crystal & space group & case & functional & remark & result & observed \\
\hline
tetragonal ordered Hf₂ZrSi₀.₅Ge₀.₅O₈ & P4̄m2, No. 115 & - & r²SCAN & doubtful: it includes the strain energy of another functional's geometry & E_form -3.25 eV/atom & - \\
orthorhombic Gd1 S3 Sc1 & Pnma, No. 62 & - & PBE+U & - & largest on-site spin moment 6.860 Bohr magnetons & - \\
awaruite (Ni₃Fe) & - & - & r²SCAN+rVV10 & - & calculated VBM–CBM gap 0.00 eV & - \\
monoclinic ordered In₀.₈Al₀.₂P₀.₆Sb₀.₄ & Cm, No. 8 & - & PET-OMat-S+D3(BJ) (machine-learned potential) & - & B0 55 GPa & - \\
orthorhombic Al2 Ba1 O6 Ti1 & Imm2, No. 44 & - & PBE & - & atomic volume 11.1 Å³ per atom & - \\
orthorhombic ordered Hf₀.₅Zr₀.₅O₂ & P2₁2₁2, No. 18 & - & HSE06@PBE & - & calculated VBM–CBM gap 6.36 eV & - \\
tetragonal ordered In₀.₅Al₀.₅P & P4̄m2, No. 115 & +1.6% equibiaxial strain in (001), other strain components zero & r²SCAN & - & calculated VBM–CBM gap 2.02 eV & In0.5Al0.5P (zincblende random alloy, F-43m): smallest direct gap = 2.6 eV (film, low-temperature optical absorption) \\
tetragonal Al1 Ga2 P4 Sb1 & P4̄m2, No. 115 & - & PBEsol+D3(BJ) & - & E_form -0.07 eV/atom & - \\
cubic Al1 Mn1 Pd2 & Fm3̄m, No. 225 & same cell size and shape as MnCu₂Al & PBEsol & - & DOS within ~0.2 eV of EF 0.477 states/eV per atom; mean Fermi speed 5.829 10⁵ m/s; spin polarisation in the vicinity of the Fermi level -24.22 %; largest on-site spin moment 3.506 Bohr magnetons & unstrained Al1 Mn1 Pd2 (phase not stated): ordered moment = 4.4 μB (for Mn, disordered, neutron diffraction) \\
trigonal Co9 Nb1 Ta2 & P3̄m1, No. 164 & under uniaxial strain of +1.5% in the [112̄0] direction & PET-OMat-S (machine-learned potential) & - & atomic volume 12.1 Å³ per atom & - \\
CuPt-ordered InP₀.₅As₀.₅ & R3m, No. 160 & under uniaxial strain of +1% in the [0001] direction & LDA & - & atomic volume 26.4 Å³ per atom & - \\
tetragonal Ag1 Cs1 O1 & I4/mmm, No. 139 & +2% (001) biaxial strain & PBE & without LO-TO splitting & ω_max(Γ) 455 cm⁻¹ & - \\
WS2 & P63/mmc & - & r²SCAN+D3(BJ)-ATM & - & lowest q = 0 optical phonon frequency ν_opt (minus sign if imaginary) 23.74 cm⁻¹ & - \\
CrVO4-type PVO4 & Cmcm & spins alternating (001) planes & LDA & doubtful: it includes the strain energy of another functional's geometry & energy relative to the ferromagnetically initialized configuration -19.75 meV per V atom & - \\
tetragonal ordered Sc₀.₇₅Al₀.₂₅N & P4/mmm, No. 123 & under uniaxial strain of +2.4% in the [110] direction & BLYP & - & atomic volume 11.3 Å³ per atom & - \\
orthorhombic N2 O1 Ti2 & Cmc2₁, No. 36 & - & PBEsol & - & conduction-band effective mass 0.93 m_e & - \\
PtPdSnSi & Pmc21 & -1.5% biaxial strain in the (010) plane & PET-OMat-S (machine-learned potential) & - & E_strain 3.877 meV/atom; average in-plane normal stress (+ tensile, − compressive) -2.149 GPa & - \\
monoclinic ordered Ta₀.₂₅Nb₀.₇₅P & C2, No. 5 & - & PW91 & - & calculated VBM–CBM gap 0.00 eV & - \\
trigonal ordered HfS₁.₅Se₀.₅ & P3m1, No. 156 & - & PBE+D3(BJ) & - & conduction-band effective mass 0.54 m_e & - \\
tetragonal Ba3 O9 Sn1 Zr2 & P4/mmm, No. 123 & under 4 GPa pressure & PET-MAD-S 1.6 (machine-learned potential) & - & atomic volume 14.3 Å³ per atom & - \\
zinc blende TaC & - & - & LAK & - & DOS within ~0.2 eV of EF 0.303 states/eV per atom; mean Fermi speed 7.873 10⁵ m/s & - \\
Ni & Im-3m & - & MEAM (force field) & doubtful: the cell is unstable against strain in DFT & C11 91.27 GPa; C12 226.8 GPa; C44 158.6 GPa & - \\
Ta2SiGe & Pmm2 & +0.5% uniaxial strain along [010] & PBEsol & - & lowest q = 0 optical phonon frequency ν_opt (minus sign if imaginary) 124.9 cm⁻¹ & - \\
K4NaCl5 & C2/m & -2% biaxial strain in the (001) plane & SevenNet-l3i5+D3(BJ) (machine-learned potential) & - & E_strain 2.809 meV/atom; average in-plane normal stress (+ tensile, − compressive) -0.807 GPa & - \\
trigonal C3 Hf3 Pb1 Sn1 & P3m1, No. 156 & under 6 GPa pressure & PBEsol & - & unit cell dimension a 3.804 Å; unit cell dimension c 11.33 Å; ρ 10.50 g/cm^3; ⟨dNN⟩ 2.268 Å; average Pb-site bond length (4 nearest neighbors) 2.865 Å & - \\
tetragonal C1 Fe1 Sn1 Ti2 & P4/mmm, No. 123 & - & PBE & not the ground state & E_form -0.41 eV/atom & - \\
Hf1 S2 & - & isolated sheet & r²SCAN & - & conduction-band effective mass 0.46 m_e & - \\
orthorhombic Al6 Cu1 Pt2 Ti3 & Imm2, No. 44 & +3% (010) biaxial strain & EAM (force field) & - & atomic volume 16.2 Å³ per atom & - \\
orthorhombic Bi3 In4 Sb1 & Pmma, No. 51 & Pmma-ordered, unlike-pair fraction 50% & PBE+D3 & doubtful: it includes the strain energy of another functional's geometry & E_form -0.01 eV/atom & - \\
monoclinic Hf1 N6 Ti5 & P2/m, No. 10 & - & GFN1-xTB (tight binding) & - & atomic volume 9.3 Å³ per atom & - \\
tetragonal Al2 Cu1 Ni2 Pt1 & P4̄m2, No. 115 & - & MACE-MPA-0 (machine-learned potential) & without LO-TO splitting & ω_max(Γ) 363 cm⁻¹ & - \\
Ge1 Se1 & - & isolated sheet, in-plane εxx = εyy = +1.5% & PET-OMAD-S (machine-learned potential) & without LO-TO splitting & ω_max(Γ) 234 cm⁻¹ & - \\